revPBE run on monoclinic Ba2O8V2Zn (P2_1/c, #14) finished: volume = 16.5 Å³/atom [observed: volume 15.12 Å³/atom (diffraction)]
vdW-DF2 run on tetragonal Cu2Sb (P4/nmm, #129) finished: volume = 18.9 Å³/atom [observed: volume 16.28 Å³/atom (diffraction)]
DD-RSH-CAM with spin-orbit coupling run on scheelite-type BaMoO4 (I41/a), on the r2SCAN structure finished: calculated Eg^dir = 7.44 eV [observed: optical gap 4.5 eV (scheelite, powder, ball-milled 5 h at 500 rpm, crystallite size 24 nm, UV-Vis absorption)]
optB86b-vdW run on cubic Co3S4 (Fd-3m, #227) finished: spin moment of cobalt = 0.00 μ_B
RPBE run on cubic Ba4NaO12Sb3 (Im-3m, #229) finished: static k value = 45.1 [observed: static permittivity 14.8 (cubic, at 1 MHz)]
revPBE run on hexagonal B21W5 (P6_3/m, #176) finished: G (polycrystalline average) = 237 GPa, polycrystalline elastic modulus E = 553 GPa, isotropic Poisson's ratio = 0.166
B3LYP run on AsGa (remark: without LO-TO splitting) finished: maximum zone-center phonon frequency (no LO-TO splitting) = 256 1/cm [observed: highest zone-centre phonon 269 cm⁻¹ (far-infrared ellipsometry)]
rVV10 run on CsCl-type AgMg finished: G (polycrystalline average) = 27.7 GPa, polycrystalline elastic modulus E = 72.8 GPa, isotropic Poisson's ratio = 0.316, second-order elastic constant C11 = 83.0 GPa, second-order elastic constant C12 = 57.2 GPa, second-order elastic constant C13 = 57.2 GPa [observed: C11 84 GPa (B2, single crystal, 298 K), C12 56.35 GPa (beta', single crystal, 300 K)]
optB88-vdW run on beta-FeO4S finished: a-axis lattice constant = 8.765 Å, unit-cell edge length b = 6.771 Å, c-axis length = 4.813 Å [observed: a = 8.704, b = 6.801, c = 4.787 Å (293 K, diffraction, on the paper's own axes)]
r²SCANh run on pyrite-type PtSb2 finished: Debye temperature = 312 K [observed: Debye temperature 330 K (pyrite, single crystal, 0 K, calorimetric, approximate)]
PET-MAD (a learned potential that was trained on r²SCAN), at its own relaxed structure and not DFT's run on C15 LaPt2 finished: volume = 20.0 Å³/atom [observed: volume 19.63 Å³/atom (diffraction)]
r²SCAN with its own U and V run on orthorhombic Fe2MgO4 (Imma, #74), lattice parameters and atomic positions from r2SCAN+U finished: spin moment of iron = 4.00 μ_B [observed: Fe2MgO4 (spinel, Fd-3m): ordered moment 2.48 μB (for Fe, Fe3+ on octahedral B site, 14 mol% Mg on A sites, neutron diffraction)]
r²SCANh run on cubic double perovskite Ba2O6WZn finished: calculated band-gap energy = 4.31 eV
HSE06 run on orthorhombic CV2 finished: E_form = -0.61 eV/atom [observed: CV2 (phase not stated): formation enthalpy -147.5 kJ/mol (298 K)]
r²SCAN+rVV10 with independent particles and r²SCAN+rVV10's gap, where absorption reaches 1 per μm run on rocksalt ClRb, lattice parameters and atomic positions from r2SCAN+rVV10 finished: calculated optical gap = 5.54 eV [observed: band gap 8.3 eV]
r2SCAN run on chalcopyrite AlCuSe2 finished: energy of cohesion = 3.89 eV/atom
BLYP run on rocksalt SSm, 4f electrons not frozen in the core finished: volume = 26.4 Å³/atom [observed: volume 23.15 Å³/atom (diffraction)]
PBE run on RuO2 (Pa-3) finished: E_form = -0.95 eV/atom [observed: RuO2 (P42/mnm): formation enthalpy -72.8 kcal/mol (298 K)]
MS2 run on SnNb2O6 (C2/c) finished: a-axis lattice constant = 17.146 Å, unit-cell edge length b = 4.887 Å, c-axis length = 5.588 Å, β angle = 91.47 ° [observed: SnNb2O6 (C2/c): a = 17.12 Å (film, 20 nm, X-ray diffraction, on the paper's own axes)]
r²SCAN+D4 run on monoclinic I5LaO16V (P2_1/c, #14) finished: E_form = -1.08 eV/atom
r2SCAN run on ferberite (FeWO4) (P2/c) finished: a-axis lattice constant = 4.687 Å, unit-cell edge length b = 5.703 Å, c-axis length = 4.948 Å, β angle = 89.46 ° [observed: a = 4.742, b = 5.722, c = 4.971 Å (synchrotron powder XRD, on the paper's own axes)]
G₀W₀@r²SCAN run on α-Mg3Sb2, lattice parameters and atomic positions from r2SCAN+rVV10 finished: calculated band-gap energy = 0.96 eV [observed: band gap 0.82 eV (hexagonal)]
r²SCAN0 run on tetragonal Si3V5 (I4/mcm, #140) finished: a-axis lattice constant = 9.272 Å, c-axis length = 4.652 Å [observed: a = 9.41, c = 4.747 Å (W5Si3 type)]
r²SCANh run on Sb2O5 (C2/c) finished: a-axis lattice constant = 12.648 Å, unit-cell edge length b = 4.782 Å, c-axis length = 5.428 Å, β angle = 103.79 ° [observed: a = 12.65, b = 4.78, c = 5.42 Å (powder, X-ray diffraction, on the paper's own axes)]